Calculated properties

crystal, symmetry, system, measured, method, remark, result
ZnSi3O7, No. 9, "boron dopant on a silicon site (B_Si) (site 2 of 3), 1 in every 12 substituted", -, HSE06, -, calculated largest energy gap near the Fermi level 6.004 eV; calculated energy gap between occupied and unoccupied states 0.000 eV; net spin magnetisation per cell 1 Bohr magnetons; max. atomic spin moment ms 0.236 Bohr magnetons
InGaAl4As6, No. 156, "antimony dopant on an arsenic site (Sb_As) (site 1 of 6), 1 in every 24 substituted", -, r2SCAN+D3(BJ)-ATM, -, calculated largest energy gap near the Fermi level 1.020 eV; calculated energy gap between occupied and unoccupied states 1.020 eV
beta-arsenic telluride, No. 166, "sulfur dopant on an arsenic site (S_As), 1 in every 14 substituted", "undoped As2Te3 (amorphous): optical gap = 0.83 eV (298 K, Tauc gap)", HSE06+D3(BJ), -, calculated largest energy gap near the Fermi level 0.645 eV; calculated energy gap between occupied and unoccupied states 0.000 eV
rhombohedral BiAlO3, R3c, "Sb substituting for Bi, 25% Sb", -, HSE06, -, calculated largest energy gap near the Fermi level 3.911 eV; calculated energy gap between occupied and unoccupied states 3.911 eV
Ga5Al2N7, No. 160, -, -, SCAN+rVV10, -, calculated largest energy gap near the Fermi level 2.572 eV; calculated energy gap between occupied and unoccupied states 2.572 eV
Li2In2SiS6, Cc, "neutral S vacancy (site 6 of 6), 44-atom cell", undoped Li2In2SiS6 (Cc): band gap = 3.61 eV, HSE06, -, calculated largest energy gap near the Fermi level 2.916 eV; calculated energy gap between occupied and unoccupied states 2.916 eV
ZrTi2Sn2S10, No. 156, -, -, HSE06+D3(BJ), -, calculated largest energy gap near the Fermi level 1.224 eV; calculated energy gap between occupied and unoccupied states 1.224 eV
KTaS5, No. 14, "neutral native sulfur interstitial (S_i), simulation box of 56 atoms", -, HSE06, -, calculated largest energy gap near the Fermi level 2.284 eV; calculated energy gap between occupied and unoccupied states 2.284 eV
Ga2Al4P3As3, No. 6, "sulfur dopant on an arsenic site (S_As) (site 3 of 3), 1 in every 6 substituted", -, r²SCAN, -, calculated largest energy gap near the Fermi level 1.624 eV; calculated energy gap between occupied and unoccupied states 0.000 eV
Ag6SiSO8, I41/amd, "Cu substituting for Ag (5-fold site), 1 in 12", -, HSE06, doubtful, calculated largest energy gap near the Fermi level 1.089 eV
WMo3S7Te, No. 6, -, -, rVV10, -, calculated largest energy gap near the Fermi level 0.545 eV; calculated energy gap between occupied and unoccupied states 0.545 eV
InAl3AsSb3, No. 38, "germanium dopant on an aluminum site (Ge_Al) (next to 1 As and 3 Sb), 1 in every 12 substituted", -, TASK, -, calculated largest energy gap near the Fermi level 0.881 eV; calculated energy gap between occupied and unoccupied states 0.000 eV
In3GaTeS3, No. 6, "neutral antisite indium on the gallium sublattice (In_Ga), simulation box of 32 atoms", -, r2SCANh, -, calculated largest energy gap near the Fermi level 1.872 eV; calculated energy gap between occupied and unoccupied states 1.872 eV
SrTaNO2, No. 108, "neutral nitrogen vacancy (V_N), simulation box of 40 atoms", "undoped SrTaNO2 (alloy, I4/mcm): band gap = 2.11 eV", DD-r2SCANH, "doubtful: the moment doesn't fit the electron count, so bands are partly filled on this k-mesh", calculated largest energy gap near the Fermi level 1.456 eV; calculated energy gap between occupied and unoccupied states 0.000 eV; net spin magnetisation per cell 2 Bohr magnetons; max. atomic spin moment ms 0.172 Bohr magnetons
AgAlS2 (silver aluminum sulfide), No. 33, "selenium dopant on a sulfur site (Se_S) (site 2 of 2), 1 in every 16 substituted", "undoped AgAlS2 (chalcopyrite, I-42d): band gap = 3.13 eV", optB88-vdW, -, calculated largest energy gap near the Fermi level 2.045 eV; calculated energy gap between occupied and unoccupied states 2.045 eV
Ge2As2Te5, No. 164, -, -, HSE06, -, calculated largest energy gap near the Fermi level 0.497 eV; calculated energy gap between occupied and unoccupied states 0.497 eV
Rb2CaCdF6, No. 225, -, -, PBEsol, -, calculated largest energy gap near the Fermi level 4.993 eV; calculated energy gap between occupied and unoccupied states 4.993 eV
ZnHfN2, No. 122, "sulfur dopant on a nitrogen site (S_N), 1 in every 16 substituted", -, TM, -, calculated largest energy gap near the Fermi level 1.881 eV; calculated energy gap between occupied and unoccupied states 0.000 eV
Cd5HgSeTe5, No. 156, "gallium dopant on a mercury site (Ga_Hg), 1 in every 4 substituted", -, HSE06, "doubtful: a missing or small moment may come from starting with too little spin, or none", calculated largest energy gap near the Fermi level 0.703 eV; calculated energy gap between occupied and unoccupied states 0.000 eV; net spin magnetisation per cell 0.000 Bohr magnetons; max. atomic spin moment ms 0.000 Bohr magnetons
Rb2MnBr4, No. 139, "sulfur dopant on a bromine site (S_Br) (next to 1 Mn), 1 in every 16 substituted", -, HSE06, -, calculated largest energy gap near the Fermi level 2.463 eV; calculated energy gap between occupied and unoccupied states 1.207 eV; net spin magnetisation per cell 1 Bohr magnetons; max. atomic spin moment ms 4.627 Bohr magnetons
KBS2 (potassium metathioborate), No. 167, "sodium dopant on a potassium site (Na_K), 1 in every 6 substituted", -, B3PW91, -, calculated largest energy gap near the Fermi level 4.187 eV; calculated energy gap between occupied and unoccupied states 4.187 eV
Sb2Se3 (antimony selenide), No. 11, "arsenic dopant on a selenium site (As_Se) (site 3 of 3), 1 in every 24 substituted", undoped Sb2Se3 (Pnma): band gap = 1.15 eV, rSCAN, "doubtful: the cells may differ in a second way, such as a distortion that only some of them made, so their differences needn't come from the stated change", calculated largest energy gap near the Fermi level 0.525 eV
AgSbS2, Pnma, -, AgSbS2 (phase not stated): band gap = 1.73 eV, mBEEF, -, calculated largest energy gap near the Fermi level 1.505 eV; calculated energy gap between occupied and unoccupied states 1.505 eV
TaIrCoAl, No. 160, -, -, HSE12, -, calculated largest energy gap near the Fermi level 1.342 eV; calculated energy gap between occupied and unoccupied states 1.342 eV; max. atomic spin moment ms 1.884 Bohr magnetons
Cu2ZnO4, No. 141, -, -, HSE06, not the ground state, calculated largest energy gap near the Fermi level 1.672 eV; calculated energy gap between occupied and unoccupied states 1.672 eV; max. atomic spin moment ms 1.104 Bohr magnetons
Na2Ti6O13 (sodium hexatitanate), No. 12, "neutral antisite titanium on the sodium sublattice (Ti_Na), simulation box of 42 atoms", undoped Na2Ti6O13 (C2/m): band gap = 3.5 eV (powder), HSE06, -, calculated largest energy gap near the Fermi level 2.908 eV; calculated energy gap between occupied and unoccupied states 0.421 eV; net spin magnetisation per cell 3 Bohr magnetons; max. atomic spin moment ms 1.355 Bohr magnetons
MgCd5Te6, No. 146, -, -, r2SCAN+D3(BJ), -, calculated largest energy gap near the Fermi level 1.551 eV; calculated energy gap between occupied and unoccupied states 1.551 eV
PbSnS2, No. 2, "neutral tin vacancy (V_Sn), simulation box of 32 atoms", undoped PbSnS2 (Pnma): optical gap = 1.05 eV, HSE06, "doubtful: the cells may differ in a second way, such as a distortion that only some of them made, so their differences needn't come from the stated change", calculated largest energy gap near the Fermi level 0.631 eV; calculated energy gap between occupied and unoccupied states 0.631 eV
MgZn5O6, No. 12, -, -, rev-vdW-DF2, -, calculated largest energy gap near the Fermi level 1.345 eV; calculated energy gap between occupied and unoccupied states 1.345 eV
KSrNb2O6F, No. 71, "neutral niobium vacancy (V_Nb), simulation box of 44 atoms", -, HISS, -, calculated largest energy gap near the Fermi level 3.130 eV; calculated energy gap between occupied and unoccupied states 3.130 eV; net spin magnetisation per cell 1 Bohr magnetons; max. atomic spin moment ms 0.314 Bohr magnetons
PbCd2STe2, P3m1, "neutral Pb vacancy, 24-atom cell", -, r²SCAN, -, calculated largest energy gap near the Fermi level 1.139 eV; calculated energy gap between occupied and unoccupied states 0.000 eV
delta-GaSe, P63mc, -, "GaSe (P63mc): band gap = 2.3 eV (film, 3 layers, 77 K, scanning tunnelling spectroscopy)", HSE06+D3(BJ), -, calculated largest energy gap near the Fermi level 1.878 eV; calculated energy gap between occupied and unoccupied states 1.878 eV